Computed values

MACE-MPA-0 (machine-learned potential) run on Cs4Pb3GeBr12 [Im-3m] finished: polycrystalline longitudinal sound velocity = 2.732 km/s, S-wave velocity of the polycrystalline material = 1.429 km/s, Debye temperature from elastic constants = 137.4 K
MACE-MPA-0 (machine-learned potential) run on cuprite-type silver(I) oxide [Pn-3m, cubic] finished: polycrystalline longitudinal sound velocity = 3.099 km/s, S-wave velocity of the polycrystalline material = 0.718 km/s, Debye temperature from elastic constants = 91.82 K; vs lab value: Debye temperature = 90 K
MACE-MPA-0 (machine-learned potential) run on RuCoAl2 intermetallic [Fm-3m, cubic] finished: polycrystalline longitudinal sound velocity = 7.232 km/s, S-wave velocity of the polycrystalline material = 4.201 km/s, Debye temperature from elastic constants = 596.2 K
PET-OMAD-S (machine-learned potential) run on antiperovskite Ca3PbO [Pm-3m], at 1 GPa finished: polycrystalline longitudinal sound velocity = 4.870 km/s, S-wave velocity of the polycrystalline material = 2.988 km/s, Debye temperature from elastic constants = 352.0 K
DFT-LDA run on rock-salt tin monoselenide finished: polycrystalline longitudinal sound velocity = 3.958 km/s, S-wave velocity of the polycrystalline material = 2.194 km/s, Debye temperature from elastic constants = 247.0 K; vs lab value: SnSe (Pnma): transverse speed of sound = 1250 m/s (ultrasonic pulse echo); SnSe (orthorhombic distorted rock salt, Pnma): Debye temperature = 188 K (300 K); SnSe (α, Pnma): longitudinal speed of sound = 2.717 km/s
PBE+D3(BJ) run on NiAs-type aluminum arsenide [P63/mmc, hexagonal] finished: polycrystalline longitudinal sound velocity = 5.527 km/s, S-wave velocity of the polycrystalline material = 2.918 km/s, Debye temperature from elastic constants = 371.2 K; vs lab value: AlAs (F-43m): longitudinal speed of sound = 5.7 km/s (approximate, derived from GaAs/AlAs superlattice line frequencies with elastic model, along growth axis, Raman folded acoustic phonons); AlAs (cubic, F-43m): Debye temperature = 417 K (300 K)
SevenNet-l3i5 (machine-learned potential) run on TiMoCo4 intermetallic [F-43m, cubic] finished: polycrystalline longitudinal sound velocity = 6.588 km/s, S-wave velocity of the polycrystalline material = 3.282 km/s, Debye temperature from elastic constants = 475.8 K
DFT (PBEsol) run on rock-salt CdS [Fm-3m] finished: polycrystalline longitudinal sound velocity = 4.715 km/s, S-wave velocity of the polycrystalline material = 2.500 km/s, Debye temperature from elastic constants = 307.8 K; vs lab value: CdS (P63mc): longitudinal speed of sound = 4.5 km/s (300 K), transverse speed of sound = 1.8 km/s (300 K), Debye temperature = 219 K
PET-OMat-S (machine-learned potential) run on CsCl-type OsTi finished: polycrystalline longitudinal sound velocity = 5.611 km/s, S-wave velocity of the polycrystalline material = 3.156 km/s, Debye temperature from elastic constants = 425.4 K
SevenNet-0 (machine-learned potential) run on half-Heusler MgCuBi [F-43m] finished: polycrystalline longitudinal sound velocity = 3.301 km/s, S-wave velocity of the polycrystalline material = 1.485 km/s, Debye temperature from elastic constants = 176.8 K
PET-OMAD-S (machine-learned potential) run on hafnium carbide [Fm-3m, cubic], cell parameters taken from HfN finished: polycrystalline longitudinal sound velocity = 6.343 km/s, S-wave velocity of the polycrystalline material = 3.682 km/s, Debye temperature from elastic constants = 540.9 K; vs lab value: unstrained HfC (Fm-3m): Debye temperature = 549 K (calorimetric, per gram-atom of alloy, low-temperature heat capacity)
DFT (PBEsol) run on SrFeO2 (strontium iron oxide) [P4/mmm, tetragonal] finished: polycrystalline longitudinal sound velocity = 6.223 km/s, S-wave velocity of the polycrystalline material = 3.726 km/s, Debye temperature from elastic constants = 523.7 K
DFT (PBEsol) run on rock-salt mercury telluride, relaxed from the rocksalt structure finished: polycrystalline longitudinal sound velocity = 2.926 km/s, S-wave velocity of the polycrystalline material = 1.402 km/s, Debye temperature from elastic constants = 156.2 K; vs lab value: HgTe (F-43m): longitudinal speed of sound = 2.76 km/s (298 K); HgTe (cubic, F-43m): Debye temperature = 143 K
CHGNet 0.3.0 (machine-learned potential) run on Be5Pt intermetallic [F-43m, cubic] finished: polycrystalline longitudinal sound velocity = 5.409 km/s, S-wave velocity of the polycrystalline material = 2.505 km/s, Debye temperature from elastic constants = 405.0 K
DFT (PBE) run on platinum diarsenide [Pa-3, cubic] finished: polycrystalline longitudinal sound velocity = 4.895 km/s, S-wave velocity of the polycrystalline material = 2.857 km/s, Debye temperature from elastic constants = 355.4 K; vs lab value: Debye temperature = 325 K (approximate)
GFN1-xTB (tight binding) run on hexagonal diamond Si [P63/mmc] finished: polycrystalline longitudinal sound velocity = 8.211 km/s, S-wave velocity of the polycrystalline material = 4.603 km/s, Debye temperature from elastic constants = 544.1 K; vs lab value: Si (Fd-3m): transverse speed of sound = 5.32 km/s (298 K, quasi-isotropic), Debye temperature = 640 K (bulk value); Si (cubic, Fd-3m): longitudinal speed of sound = 9 km/s
PET-OMat-S (machine-learned potential) run on Mn4P (manganese phosphide) [Pm-3m, cubic] (remark: not the ground state) finished: polycrystalline longitudinal sound velocity = 3.937 km/s, S-wave velocity of the polycrystalline material = 1.883 km/s, Debye temperature from elastic constants = 245.2 K
GFN1-xTB (tight binding) run on ordered InP0.5As0.5 [Ima2, orthorhombic] finished: polycrystalline longitudinal sound velocity = 4.054 km/s, S-wave velocity of the polycrystalline material = 1.880 km/s, Debye temperature from elastic constants = 209.5 K
DFT (PBE) run on mercury selenide [F-43m, cubic], cell parameters taken from HgS finished: polycrystalline longitudinal sound velocity = 3.217 km/s, S-wave velocity of the polycrystalline material = 0.941 km/s, Debye temperature from elastic constants = 106.4 K; vs lab value: unstrained HgSe (F-43m): Debye temperature = 151 K (from elastic constants, 10 MHz pulse-echo elastic constants)
GFN1-xTB (tight binding) run on GeSi11 [Pmm2, orthorhombic] finished: polycrystalline longitudinal sound velocity = 7.770 km/s, S-wave velocity of the polycrystalline material = 4.376 km/s, Debye temperature from elastic constants = 515.9 K
DFT (PBEsol) run on face-centered cubic ruthenium finished: polycrystalline longitudinal sound velocity = 7.043 km/s, S-wave velocity of the polycrystalline material = 4.074 km/s, Debye temperature from elastic constants = 567.3 K; vs lab value: Ru (P63/mmc): longitudinal speed of sound = 6728 m/s (polycrystal, 293 K); Ru (hcp, P63/mmc): transverse speed of sound = 3740 m/s; Ru (hexagonal, P63/mmc): Debye temperature = 600 K
CHGNet 0.3.0 (machine-learned potential) run on B2 cobalt aluminide, cell parameters taken from CoFe finished: polycrystalline longitudinal sound velocity = 6.670 km/s, S-wave velocity of the polycrystalline material = 3.213 km/s, Debye temperature from elastic constants = 477.9 K; vs lab value: unstrained CoAl (Pm-3m): Debye temperature = 630 K (calorimetric, adiabatic low-temperature calorimetry)
PET-OMat-S (machine-learned potential) run on MgNiCr4O8 (magnesium nickel chromium oxide) [F-43m, cubic] finished: polycrystalline longitudinal sound velocity = 7.544 km/s, S-wave velocity of the polycrystalline material = 3.858 km/s, Debye temperature from elastic constants = 580.6 K
PET-OMAD-S (machine-learned potential) run on pyrite-type PtSb2 [Pa-3] finished: polycrystalline longitudinal sound velocity = 4.029 km/s, S-wave velocity of the polycrystalline material = 2.179 km/s, Debye temperature from elastic constants = 256.5 K; vs lab value: Debye temperature = 325 K (single crystal, 300 K, calorimetric, approximate, heat capacity)
MACE-MPA-0 (machine-learned potential) run on fluorite-type strontium chloride finished: polycrystalline longitudinal sound velocity = 4.264 km/s, S-wave velocity of the polycrystalline material = 2.111 km/s, Debye temperature from elastic constants = 229.8 K; vs lab value: longitudinal speed of sound = 4.152 km/s (fluorite, single crystal, 300 K, isotropic Hill average from single-crystal elastic constants, ultrasonic pulse), transverse speed of sound = 2.116 km/s (fluorite), Debye temperature = 238.4 K (fluorite, 300 K, from elastic constants, Hill average from single-crystal constants)
PET-OMat-S (machine-learned potential) run on RbAu [Pm-3m] finished: polycrystalline longitudinal sound velocity = 1.861 km/s, S-wave velocity of the polycrystalline material = 1.073 km/s, Debye temperature from elastic constants = 106.5 K
r2SCAN meta-GGA run on Sc3AlGe [Pm-3m] finished: polycrystalline longitudinal sound velocity = 6.277 km/s, S-wave velocity of the polycrystalline material = 3.746 km/s, Debye temperature from elastic constants = 421.5 K
MACE-MPA-0 (machine-learned potential) run on AlScO3 [Pm-3m] finished: polycrystalline longitudinal sound velocity = 9.598 km/s, S-wave velocity of the polycrystalline material = 5.479 km/s, Debye temperature from elastic constants = 853.4 K; vs lab value: AlScO3 (Pnma): transverse speed of sound = 4.86 km/s (polycrystal, bulk density 4.15 g/cm3); AlScO3 (perovskite, Pnma): longitudinal speed of sound = 10.08 km/s (isotropic aggregate value)
MACE-MPA-0 (machine-learned potential) run on Mo [Im-3m] finished: polycrystalline longitudinal sound velocity = 6.670 km/s, S-wave velocity of the polycrystalline material = 3.278 km/s, Debye temperature from elastic constants = 438.2 K; vs lab value: longitudinal speed of sound = 6250 m/s (298 K), transverse speed of sound = 3350 m/s (bcc), Debye temperature = 450 K (calorimetric, low-temperature limit)
MACE-MPA-0 (machine-learned potential) run on antiperovskite OSnSr3 [Pm-3m, cubic] finished: polycrystalline longitudinal sound velocity = 4.461 km/s, S-wave velocity of the polycrystalline material = 2.771 km/s, Debye temperature from elastic constants = 301.3 K
DFT (PBE) run on AgSe3 (silver selenide) [Im-3m, cubic] finished: polycrystalline longitudinal sound velocity = 4.054 km/s, S-wave velocity of the polycrystalline material = 2.104 km/s, Debye temperature from elastic constants = 251.6 K
MACE-MPA-0 (machine-learned potential) run on TaMo intermetallic [Pm-3m, cubic] finished: polycrystalline longitudinal sound velocity = 5.243 km/s, S-wave velocity of the polycrystalline material = 2.384 km/s, Debye temperature from elastic constants = 311.8 K